[r²SCAN+D3(BJ)] strontium hydride iodide (SrHI) (P4/nmm): volume = 26.1 Å³ per atom [measured: volume 26.91 Å³/atom (diffraction)]